First-principles data

Task: estimate the hybrid DFT (HSE06) result for the RuTlF6 (11-20) surface (R-3m) (11.5 Å film).
Answer: theoretical electronic band gap 2.42 eV

Task: estimate the r2SCAN-L result for the MoNiB2 (0 0 1) surface (Pnma) (13.4 Å film).
Answer: electronic DOS in a window of about ±0.2 eV centered on the Fermi energy 0.322 states/eV per atom

Task: estimate the DFT (r2SCAN) result for Al8P7As (Amm2).
Answer: unit-cell edge length a 3.893 Å, unit-cell edge length b 7.786 Å and unit-cell edge length c 21.99 Å

Task: estimate the DFT-PBEsol result for a neutral Cu-on-Ru antisite (site 1 of 3) in Ti4TaRu3Cu2 (Cm) (30-atom cell, from the pure elements).
Answer: E_f 0.97 eV

Task: estimate the DFT (r2SCAN) result for Va_Sb^0 (site 5 of 5) in In2Ga4PSb5 (P3m1) (48-atom cell) (remark: doubtful: the moment doesn't fit the electron count, so bands are partly filled on this k-mesh).
Answer: total spin moment ms of the cell 0.556 μB and highest spin moment of any atom 0.062 μB

Q: What does BEEF-vdW give for SrSn2Te3 (Pmc21)?
A: The theoretical minimum direct energy gap is 0.592 eV.

Q: What does r2SCAN+D3(BJ)-ATM+SOC give for a neutral Lu-on-Y antisite (site 1 of 2) in LaY2Lu3O9 (Cm) (30-atom cell, from the pure elements) (remark: doubtful: it includes the strain energy of another functional's geometry)?
A: The E_f is 0.20 eV.

Task: estimate the hybrid DFT (HSE06) result for the Au3In4Sn2 (1 0 0) surface (I-4m2) (7.0 Å film) (remark: doubtful).
Answer: electronic DOS in a window of about ±0.2 eV centered on the Fermi energy 0.427 states/eV per atom

Q: What does DFT-PBEsol give for La_Nb in Nb3S4 (P63/m) (8.33% La)?
A: The electronic DOS in a window of about ±0.4 eV centered on the Fermi energy is 0.393 states/eV per atom.

Q: What does DFT-PBEsol give for the BaCuCrAs2 (1 0 0) surface (I-4m2) (6.1 Å film) (remark: doubtful: the cells may differ in a second way, such as a distortion that only some of them made, so their differences needn't come from the stated change)?
A: The spin polarization near the Fermi level is 62.04 %.

Q: What does r2SCAN+D3(BJ) give for Sb_Se (site 1 of 9) in Hf5Se9Te (P3m1) (1 in 27)?
A: The substitutional energy is 2.98 eV.

Q: What does rev-vdW-DF2 give for Mn4Ir7Ge6 (Im-3m) (remark: not the ground state)?
A: The electronic DOS in a window of about ±0.4 eV centered on the Fermi energy is 0.619 states/eV per atom, the spin polarization near the Fermi level is 14.43 % and the highest spin moment of any atom is 3.729 μB.
Experimentally, it has an ordered moment of 4.11 μB (for Mn, 10 K, neutron powder diffraction).

Q: What does r2SCAN+rVV10 give for the monazite-type PbSeO4 (0 0 1) surface (7.0 Å film)?
A: The surface energy γ is 0.43 J/m^2.

Q: What does r2SCAN+SOC give for BaAuZn2Si (I4mm)?
A: The heat of formation is -0.46 eV/atom.

Q: What does hybrid DFT (HSE06) give for Cd_Pt in L12-ordered CrPt3 (1 in 24)?
A: The electronic DOS in a window of about ±0.4 eV centered on the Fermi energy is 0.645 states/eV per atom, the spin polarization near the Fermi level is 27.29 %, the total spin moment ms of the cell is 26.07 μB and the highest spin moment of any atom is 3.483 μB.

Q: What does hybrid DFT (HSE06) give for the (100) surface of AuCu (I41/amd) (11.3 Å film) (remark: doubtful: it includes the strain energy of another functional's geometry)?
A: The surface energy γ is 1.15 J/m^2.

Task: estimate the DFT-PBEsol result for HfZr2C3 (I4/mmm).
Answer: electronic DOS in a window of about ±0.4 eV centered on the Fermi energy 0.152 states/eV per atom

Task: estimate the hybrid DFT (HSE06) result for a (11-20) film of LaCrAs2 (about 8 Å thick (on the ordered crystal's own axes)).
Answer: E_vac − EF 3.65 eV

Q: What does hybrid DFT (HSE06) give for the HfCu2 (11-20) surface (P6/mmm) (8.4 Å film) (remark: doubtful)?
A: The electronic DOS in a window of about ±0.2 eV centered on the Fermi energy is 0.542 states/eV per atom.

Task: estimate the DFT-PBEsol result for the TiCrN (1 0 0) surface (P4/nmm) (7.3 Å film) (remark: doubtful).
Answer: average nearest-neighbour interatomic distance 1.949 Å, film thickness measured between the outermost atomic centers 5.878 Å and smallest interatomic separation 1.879 Å

Task: estimate the DFT (r2SCAN) result for Sc4Hf5ZrCo4 (P1).
Answer: average distance d_avg from Hf to the 3 nearest atoms 2.600 Å

Task: estimate the DFT (r2SCAN) result for Ni_Pt^0 in V6PtNi (Pm-3) (32-atom cell).
Answer: electronic DOS in a window of about ±0.4 eV centered on the Fermi energy 1.225 states/eV per atom

Q: What does rMS-RPBEl give for Hg_Tl (site 1 of 4) in Tl4SiS4 (Cc) (1 in 16)?
A: The theoretical largest spacing between adjacent energy levels near the Fermi level is 1.185 eV and the theoretical HOMO-LUMO gap is 0.138 eV.
In experiments on undoped Tl4SiS4 (phase not stated), the band gap is 2.2 eV.

Q: What does DFT (r2SCAN) give for In2AlAs3 (P-3m1)?
A: The electronic DOS in a window of about ±0.2 eV centered on the Fermi energy is 0.455 states/eV per atom.